DFT results

## GaNiMo in Imma
PBEsol results
atomic volume: 12.8 Å^3/atom

## TaNb3AsBi3 in Pmm2, +1.2% strain applied along the [010] axis
HSE06 results
atomic volume: 21.3 Å^3/atom

## Cu2SiO4 in I-42d
HSE06 results
atomic volume: 11.3 Å^3/atom

## NbN in P-62m
PBEsol results
atomic volume: 11.2 Å^3/atom
experimental value: NbN (Fm-3m): volume 10.47 Å³/atom (diffraction)

## GaZn2Zr in P4/mmm
optB86b-vdW results
atomic volume: 16.4 Å^3/atom

## Al2BPAs2 in P3m1, -0.5% isotropic strain within the (0001) plane
PBEsol results
atomic volume: 18.8 Å^3/atom

## scheelite-type CaMoO4 in I41/a, +2% biaxial strain in the (110) plane
r2SCAN results
atomic volume: 13.3 Å^3/atom
experimental value: unstrained CaMoO4 (I41/a): volume 12.98 Å³/atom (diffraction)

## Ba2V3O9 in P21, +2.25% uniaxial strain along [001]
HSE06 results
atomic volume: 15.3 Å^3/atom
experimental value: unstrained Ba2V3O9 (P21): volume 14.70 Å³/atom (diffraction)

## KAlSbH in R3m
r2SCAN results
atomic volume: 26.1 Å^3/atom

## ZrHfS4 in P-3m1, 1/1 superlattice
r2SCAN+D3(BJ) results
atomic volume: 22.4 Å^3/atom

## NbRhCu4 in F-43m, at 6 GPa
r2SCAN results
atomic volume: 12.3 Å^3/atom

## Ge5Sn3 in R3m
SevenNet-l3i5 (machine-learned potential) results
atomic volume: 27.8 Å^3/atom

## YHBr2 in P63/mmc, -2.4% biaxial strain in the (0001) plane
rVV10 results
atomic volume: 21.6 Å^3/atom

## Al2NbTi3 in P-3m1
r2SCAN+SOC results
atomic volume: 16.6 Å^3/atom

## Au2GeSiS4 in Fmm2
LDA results
atomic volume: 19.9 Å^3/atom

## Be2LiKP2 in C2/m
HSE06 results
atomic volume: 17.0 Å^3/atom